First-principles data

| crystal | space group | system | measured | functional | remark | result |
|---|---|---|---|---|---|---|
| 4H-silicon carbide | No. 186 | biaxial ε∥ = +1%, (10-10) plane | unstrained SiC (3C (zinc blende), F-43m): highest zone-centre phonon 797.5 cm⁻¹ (292 K, FTIR reflectance) | GGA-PBEsol | without LO-TO splitting | highest zone-center phonon 886 cm⁻¹ |
| Fe3Co2Ni | No. 164 | - | - | WC | - | calculated band gap 0.00 eV |
| rock-salt YSb | Fm-3m | - | volume 29.28 Å³/atom (diffraction) | PET-OMAD-S (machine-learned potential) | - | volume 28.6 Å³ per atom |
| Mg2Cd | No. 63 | uniaxial strain ∥ [010]: +1.6% | - | GGA-PBE | - | lattice constant a 3.247 Å; lattice constant b 16.23 Å; lattice constant c 5.014 Å; density 4.048 g/cm³; mean distance to the nearest neighbour 3.104 Å; shortest distance from Mg to its first shell of neighbours 3.093 Å |
| Ag2CuSn | P21/m | +1% biaxial strain in the (001) plane | - | r²SCAN | - | volume 17.4 Å³ per atom |
| SrPbZr2O6 | Pmm2 | - | - | WC | doubtful: it includes the strain energy of another functional's geometry | formation energy -2.94 eV per atom |
| In3Ga3P4Sb2 | P3m1 | - | - | PET-OMat-S (machine-learned potential) | - | bulk modulus 52 GPa |
| Ni3AgCu2In2 | No. 25 | - | - | GGA-PBE | - | volume 14.5 Å³ per atom |
| Cu2CrSnS4 | No. 121 | - | - | MACE-MPA-0 (machine-learned potential) | doubtful: it relaxed to a cell whose proportions differ from the given one's by over 8% | formation energy -0.34 eV per atom |
| PbSrTa2O6 | No. 123 | biaxial ε∥ = +1.5%, (110) plane | - | r²SCAN | - | density of states within about 0.2 eV of the Fermi level 0.364 states/eV per atom; energy relative to the unstrained cell 4.647 meV/atom; mean in-plane stress, positive in tension 3.684 GPa |
| Pb2TiRuO6 | No. 25 | biaxial ε∥ = +0.8%, (001) plane | - | MACE-MPA-0 (machine-learned potential) | - | energy relative to the unstrained cell 0.936 meV/atom; mean in-plane stress, positive in tension 1.444 GPa |
| AgCrP2Se6 | - | free-standing 2D crystal, uniaxial ΔL/L0 = +1.2% along the in-plane direction orthogonal to a shortest lattice vector | - | GGA-PBEsol | - | ionization energy 5.38 eV |
| WZ indium phosphide | - | - | InP (zincblende, F-43m): transverse speed of sound 3.1 km/s (300 K), Debye temperature 321 K (0 K) | PET-OMAD-S (machine-learned potential) | - | transverse speed of sound in a polycrystal 2.506 km/s; elastic Debye temperature 283.3 K |
| NaI | Fm-3m | - | density 3.67 g/cm³ (nominal density), a = 6.46 Å (300 K) | GGA-PBE | - | density 3.575 g/cm³; mean distance to the nearest neighbour 3.265 Å; lattice constant a 6.531 Å; mean distance from the I site to its 6 nearest neighbours 3.265 Å |
| Ru2Pt2GeSi3 | Pm | - | - | PET-OMat-S (machine-learned potential) | - | shear modulus (Hill average) 91.01 GPa; Young's modulus (Hill average) 235.0 GPa |
| Cu2HN | R3m | - | - | PET-MAD-S 1.6 (machine-learned potential) | - | volume 9.5 Å³ per atom |